Simulation summary

GdAu in Pm-3m; r2SCAN; cell volume per atom: 23.7 Å³ per atom [experiment: volume 23.19 Å³/atom (diffraction)]